Calculated properties

1. monoclinic Ag2CO3: PBEsol volume 12.3 Å³/atom [measured: volume 12.57 Å³/atom (diffraction)]
2. VCr3Se5S [P1]: r2SCAN formation energy -0.93 eV/atom
3. RbKCdTe2 [I-4m2]: BLYP (remark: doubtful: it includes the strain energy of another functional's geometry) formation energy -0.78 eV/atom
4. MgAg2SnSe4 [P-42m]: MGGAC computed smallest direct gap 0.930 eV
5. ordered Hg0.5Zn0.5Se0.75Te0.25 [C2]: MACE-MPA-0 (machine-learned potential) (remark: without LO-TO splitting) highest zone-center phonon 188 cm-1
6. B31 NiSi, +2% biaxial strain parallel to (100), zero out-of-plane strain: HSE06 lowest optical phonon at the zone centre (negative if imaginary) 148.6 cm⁻¹
7. Ba2TiPdO6 [Fm-3m]: TPSSh computed band gap 1.55 eV
8. CaCu2SiO4 [I-42m]: HSE06 (remark: doubtful: it relaxed to a cell whose proportions differ from the given one's by over 8%) electron effective mass 0.40 m_e
9. SrCa2NP [P4/mmm]: r2SCAN (remark: without LO-TO splitting) highest zone-center phonon 359 cm-1
10. ordered HgS0.75Se0.25 [I4/mmm]: r2SCAN lowest optical phonon at the zone centre (negative if imaginary) 39.14 cm⁻¹
11. ordered Sn0.5Ge0.5P0.5As0.5 [R3m], in the ZnGePAs lattice: HSE06 density of states within about 0.2 eV of the Fermi level 0.538 states/eV per atom, mean Fermi velocity 7.593 10⁵ m/s
12. Sr2AsI [R-3m], +3% axial strain in the [1-100] direction: PBEsol volume 35.1 Å³/atom
13. ordered Cd0.6Zn0.4S0.2Te0.8 [Cm]: B1WC computed band gap 1.53 eV
14. SnGeSe4 [Cmmm]: LDA density of states within about 0.2 eV of the Fermi level 0.427 states/eV per atom
15. Mg4ZnHgO6 [C2/m]: sX-LDA (remark: doubtful: it includes the strain energy of another functional's geometry) energy of mixing from Mg5HgO6 and Zn5HgO6 in the C2/m structure -0.148 meV/atom
16. ZrPd3 [Pm-3m], in the TiPd3 lattice: PBEsol lowest optical phonon at the zone centre (negative if imaginary) 170.6 cm⁻¹, electron-phonon coupling constant λ 0.067, electrons' mean free path at 300 K 69.86 nm
17. ordered Mg0.2Hg0.8S0.2Te0.8 [I-4m2], ε_biax = -1.5% in the (001) plane: MACE-MPA-0 (machine-learned potential) energy relative to the unstrained cell 1.998 meV/atom, mean in-plane stress, positive in tension -0.625 GPa
18. YTiAl4 [F-43m]: MACE-MPA-0 (machine-learned potential) (remark: without LO-TO splitting) highest zone-center phonon 419 cm-1
19. Mg2SeBr2 [P-3m1]: PET-OMAD-S+D3(BJ) (machine-learned potential) shear modulus (Hill average) 19.62 GPa, Young's modulus (Hill average) 49.34 GPa, elastic constant C11 84.30 GPa, elastic constant C12 23.57 GPa, elastic constant C13 15.04 GPa, elastic constant C33 45.31 GPa
20. SrPbTi2SnO8 [Cm]: PBEsol volume 14.0 Å³/atom
21. Sr2Ca2Zn2BiAs3 [Cm]: BEEF-vdW formation energy -0.91 eV/atom
22. ZnAlSbTe [R3m], +2% axial strain in the [1-100] direction: PBEsol (remark: doubtful) mean electronic relative permittivity 10.59, long-wavelength refractive index (mean over directions) 3.254
23. inverse Heusler Mn2CoSi: HISS density of states within about 0.2 eV of the Fermi level 0.127 states/eV per atom, spin polarisation near the Fermi level 87.11 %, largest spin moment on one atom 3.996 μB
24. ordered CdS0.8Se0.2 [I-4]: Stillinger-Weber (force field) volume 25.4 Å³/atom